Simulation summary

Compound & Symmetry & Method & Remark & Atomic volume [A^3/atom] & measured \\
\hline
ordered Cs0.8K0.2H & R-3m & HSE06 & - & 30.7 & - \\
MgIrZn & I4mm & PBEsol & - & 14.7 & - \\
A15-type V3Ge & - & r2SCAN & - & 13.3 & volume 13.69 Å³/atom (diffraction) \\
LiCu3AgZn4 & Imm2 & r2SCAN & - & 13.2 & - \\
Nb3WMo2 & Imma & r2SCAN & - & 16.7 & - \\
Mg2ZnHgTe4 & Pm & PET-OMAD-S+D3(BJ) (machine-learned potential) & - & 31.0 & - \\
KAgO2 & P2/m & vdW-DF-C09 & - & 15.5 & - \\
CsClF & I4/mmm & HSE06 & - & 29.7 & - \\
V3C2 & R-3c & PBEsol & - & 10.0 & - \\
Mg3Au2Ag2 & R-3m & r2SCAN & - & 17.7 & - \\
La3Al2Tl2Sn2 & Cm & PBEsol & - & 27.3 & - \\
IrCo2Ag & R-3m & PBEsol & - & 13.1 & - \\
Ca2Zn4Al3Sn & C222 & r2SCAN & - & 19.8 & - \\
GeSnSiC3 & P1 & PET-OMat-S (machine-learned potential) & - & 13.1 & - \\
KAgReBr5Cl & P1 & PBEsol & - & 31.1 & - \\
CaPbSn2TeS3 & C2/m & MACE-MPA-0 (machine-learned potential) & - & 27.9 & - \\
InAlO3 & Pnma & HSE06 & - & 9.7 & - \\
LaY3Ni14 & R3m & PBEsol & - & 13.7 & - \\
SrPbO2 & P4/mmm & SCAN & - & 17.4 & - \\
Zr4O4Te3S & I4mm & r²SCAN+D3(BJ) & - & 19.0 & - \\
Ti4Ge2SnPb & P2/m & MACE-MPA-0 (machine-learned potential) & - & 19.2 & - \\
Al4Zr4Te3Se & I4mm & r2SCAN & - & 22.6 & - \\
Na2ZnSnSSe3 & Cm & r2SCAN & - & 25.2 & - \\
Ba2EuReO6 & Fm-3m & SevenNet-0 (machine-learned potential) & not the ground state & 15.9 & - \\